{"compound": "AgAuNi2", "space_group": "Fm-3m, cubic", "method": "GAM", "net magnetic moment [μB/atom]": 0.15}
{"compound": "ScGaAlN3", "space_group": "Imm2", "method": "MACE-MPA-0 (machine-learned potential)", "volume [Å³/atom]": 10.0}
{"compound": "RuO2", "space_group": "P42/mnm", "method": "r²SCAN", "phonon-limited resistivity at 300 K [μΩ cm]": 31.9, "experiment": "resistivity 50 μΩ cm"}
{"compound": "AgAuNa2Se2", "space_group": "P-6m2, hexagonal", "method": "MS2", "remark": "doubtful: it includes the strain energy of another functional's geometry", "formation energy [eV/atom]": -0.53}
{"compound": "Al3P2Sb", "space_group": "I-4m2, tetragonal", "system": "+2% [001] uniaxial strain, lateral dimensions fixed", "method": "GLLB-SC", "calculated smallest direct gap [eV]": 2.073}
{"compound": "GaPd2Si", "space_group": "P4/mmm, tetragonal", "method": "PET-OMat-S (machine-learned potential)", "remark": "without LO-TO splitting", "highest zone-center phonon frequency [cm-1]": 250}
{"compound": "Ni2Sc2Si", "space_group": "Immm, orthorhombic", "system": "-1.5% (001) biaxial strain", "method": "r²SCAN", "remark": "without LO-TO splitting", "highest zone-center phonon frequency [cm-1]": 413}
{"compound": "B3NP2", "space_group": "Imm2, orthorhombic", "system": "+1.5% strain applied along the [010] axis", "method": "PBEsol0", "calculated band gap [eV]": 2.08}
{"compound": "AlGa2N5Sc2", "space_group": "R3m, rhombohedral", "method": "PBEsol", "hole mass (harmonic mean over directions) [m_e]": 0.748}
{"compound": "As4CdSn2Zn", "space_group": "I-4, tetragonal", "system": "pressure: 4.5 GPa", "method": "HSE06", "calculated band gap [eV]": 0.77}
{"compound": "CaCl2IIn", "space_group": "Cmc21, orthorhombic", "method": "r²SCAN", "mean distance from I to its 2 nearest neighbours [Å]": 3.165}
{"compound": "Al3BGaSb5", "space_group": "R3m, rhombohedral", "method": "TASK", "density of states within about 0.2 eV of the Fermi level [states/eV per atom]": 0.026}
{"compound": "La2O5Ti", "space_group": "Cmcm, orthorhombic", "method": "PET-OMat-S (machine-learned potential)", "volume [Å³/atom]": 16.8, "experiment": "La2O5Ti (Pnma): volume 15.47 Å³/atom (diffraction)"}
{"compound": "AlAs4GaInV", "space_group": "Pm, monoclinic", "method": "r²SCAN", "volume [Å³/atom]": 24.4}
{"compound": "SSb4SeTe4", "space_group": "P2/m, monoclinic", "method": "rVV10", "volume [Å³/atom]": 31.6}
{"compound": "SrYGa4", "space_group": "F-43m", "method": "HSE06", "volume [Å³/atom]": 21.2}
{"compound": "MgPtSc", "space_group": "Cmcm, orthorhombic", "method": "PET-OMat-S (machine-learned potential)", "shear modulus (Hill average) [GPa]": 39.29, "Young's modulus (Hill average) [GPa]": 103.7, "Poisson's ratio (Hill average)": 0.320, "longitudinal speed of sound in a polycrystal [km/s]": 4.377, "transverse speed of sound in a polycrystal [km/s]": 2.251, "elastic Debye temperature [K]": 281.9}
{"compound": "Al5As2BiSe3", "space_group": "Pmm2, orthorhombic", "method": "LDA", "formation energy [eV/atom]": -0.52}
{"compound": "Ga2SbS4", "space_group": "I4/m", "method": "PET-OMAD-S (machine-learned potential)", "formation energy [eV/atom]": -0.45}
{"compound": "Cu2O2Sn", "space_group": "C2/c, monoclinic", "method": "HISS", "calculated smallest direct gap [eV]": 2.567, "hole mass (harmonic mean over directions) [m_e]": 0.961}
{"compound": "Fe8In", "space_group": "I4/mmm, tetragonal", "method": "r²SCAN", "density of states within about 0.2 eV of the Fermi level [states/eV per atom]": 0.710, "spin polarisation near the Fermi level [%]": -53.86, "largest spin moment on one atom [μB]": 2.873}
{"compound": "Ag2InTi", "space_group": "P2/m, monoclinic", "system": "at the lattice parameters of ZrAg2In", "method": "PBEsol", "density of states within about 0.2 eV of the Fermi level [states/eV per atom]": 0.709, "mean Fermi velocity [10⁵ m/s]": 3.466, "Drude plasma energy (mean over directions) [eV]": 3.958, "resistivity times mean free path, ρλ (mean over directions) [10⁻¹⁶ Ω m²]": 13.77}
{"compound": "Ag4CoNi", "space_group": "P4/mmm, tetragonal", "system": "at the lattice parameters of CoNiCu4", "method": "BLYP", "net magnetic moment [μB/atom]": 0.20}
{"compound": "Ga2AlAs3", "space_group": "P3m1", "system": "+3.6% biaxial strain in the (0001) plane, other dimensions held", "method": "PET-OMat-S (machine-learned potential)", "energy relative to the unstrained cell [meV/atom]": 27.79, "mean in-plane stress, positive in tension [GPa]": 4.785}